Simulation summary

crystal, space group, system, functional, remark, result, experiment
WMoS2Se2, "P3m1, No. 156", "neutral native Se interstitial, calculated in a cell of 24 atoms", hybrid DFT (HSE06), -, theoretical widest gap near the Fermi level 0.534 eV; theoretical gap between filled and empty levels 0.534 eV, "WMoS2Se2 (alloy, P63/mmc): optical gap = 1.74 eV (nanostructure, UV-Vis absorbance)"
Hg6Si2O7, C2/m, -, HSE06@PBE, -, theoretical widest gap near the Fermi level 2.086 eV; theoretical gap between filled and empty levels 2.086 eV, -
ordered Sn0.25Si0.75, "P-4m2, No. 115", "neutral interstitial O atom, calculated in a cell of 32 atoms", HSE06@PBE, -, theoretical widest gap near the Fermi level 0.875 eV; theoretical gap between filled and empty levels 0.875 eV, -
HInO2, "Pmn2_1, No. 31", -, HSE06+D3(BJ), -, theoretical widest gap near the Fermi level 3.541 eV; theoretical gap between filled and empty levels 3.541 eV, "optical gap = 3.7 eV (at an unstated temperature, by diffuse reflectance, on a powder)"
ordered KI0.75Cl0.25, "Pm-3m, No. 221", -, HSE06+D3(BJ), -, theoretical widest gap near the Fermi level 5.070 eV; theoretical gap between filled and empty levels 5.070 eV, -
cubic AlN, "F-43m, No. 216", "As incorporated on the N sublattice, 1 out of 16", DFT-PBE, -, theoretical widest gap near the Fermi level 1.464 eV; theoretical gap between filled and empty levels 1.464 eV, "undoped AlN (zinc blende, F-43m): band gap = 5.34 eV (indirect)"
Sr2GaSbO6, P4/mbm, "neutral O vacancy (next to 1 Ga and 1 Sb), 40-atom cell", HSE06@PBE, doubtful, theoretical widest gap near the Fermi level 2.661 eV, "undoped Sr2GaSbO6 (I4/m): band gap = 3.52 eV (powder, 295 K, diffuse reflectance)"
AgAuF4, "I4/mcm, No. 140", "O incorporated on the F sublattice, with 6.25% oxygen", HSE06@PBE, -, theoretical widest gap near the Fermi level 1.479 eV; theoretical gap between filled and empty levels 1.479 eV; net spin moment of the cell 1 μB; largest spin moment on one atom 0.217 μB, -